First-principles data

Compound, Symmetry, System, Functional, Remark, Conduction band minimum below the vacuum level [eV], expt.
beta-Ga2O3, C2/m, "(100) surface, 17.9 Å film", PBE+D3(BJ), -, 4.96, "electron affinity = 4 eV (single crystal, (100) face, photoemission spectroscopy)"
corundum-type indium oxide(0001) slab, -, 4.9 Å film, PBE, -, 4.45, In2O3 (Ia-3): electron affinity = 4.45 eV
orthorhombic ordered Sn0.5Si0.5O2(010) slab, Cmmm, 12.9 Å film, rev-vdW-DF2, -, 5.87, -
R-niobium pentoxide(100) slab, -, 6.5 Å film, revPBE, -, 3.67, Nb2O5 (phase not stated): electron affinity = 4.25 eV (from conduction band minimum versus vacuum)
tetragonal Cd3STe2(100) slab, I-4m2, 4.5 Å film, HSE06@PBE, -, 3.49, -
Ga2AlAs3, P3m1, "(11-20) surface, 4.0 Å film", PBEsol, -, 3.75, -
matlockite-type SrFBr(100) slab, P4/nmm, 4.2 Å film, PBE, -, 2.51, -
tetragonal SrCaTi2O6(100) slab, I-42m, 10.8 Å film, PBEsol, -, 3.73, -
zinc-blende aluminum arsenide(110) slab, -, 14.1 Å film, PBE, -, 4.30, AlAs (F-43m): electron affinity = 3.5 eV (300 K)
Sr2PH, P3m1, "(11-20) surface, 4.4 Å film", PBE, -, 1.75, -
2H-silicon carbide(10-10) slab, -, "13.4 Å film, hydrogen-capped", PBE, -, 2.30, -
tetragonal Al2BP3(100) slab, I-4m2, 3.6 Å film, PBE+D3, -, 4.07, -
trigonal Sn2PbS3(10-10) slab, P-3m1, 14.5 Å film, PBEsol, -, 4.06, -
In3NAsSb, P3m1, "(11-20) surface, 4.2 Å film", PBE, -, 3.87, -
tetragonal TlInSe2, I4/mcm, "(101) surface, 5.2 Å film", PBEsol, -, 3.29, -
rhombohedral cadmium chloride, R-3m, "nanosheet, 1 layer", PBE, -, 4.04, -
orthorhombic silica(100) slab, Pna2_1, 10.2 Å film, PBE+D3(BJ), -, 4.52, SiO2 (phase not stated): electron affinity = 0.9 eV
zinc-blende ZnO(110) slab, -, 6.5 Å film, PBE0@PBE, -, 4.23, ZnO (P63mc): electron affinity = 4.35 eV (approximate)
BiAsN2F2, C2/c, "sheet, 2 layers", HSE06@PBE, -, 3.42, -
Sn2SSe3, -, sheet, PBEsol+D3, doubtful, 5.06, -
cubic calcium fluoride(111) slab, -, 15.7 Å film, r2SCAN, -, 0.85, -
tetragonal NaZnP(100) slab, P4/nmm, 6.0 Å film, PBE+D3(BJ), -, 3.36, -
Bi2Sb2SeSTe4, -, nanosheet, SCAN, -, 4.43, -
Sn3SSe5, -, nanosheet, HSEsol, doubtful, 4.96, -